At the DFT (PBEsol) level, orthorhombic CsTmZnTe₃ (cesium thulium zinc telluride) [Cmcm, #63] shows a volume of 34.4 Å³ per atom. As measured, it has a volume of 34.86 Å³/atom (153 K, diffraction).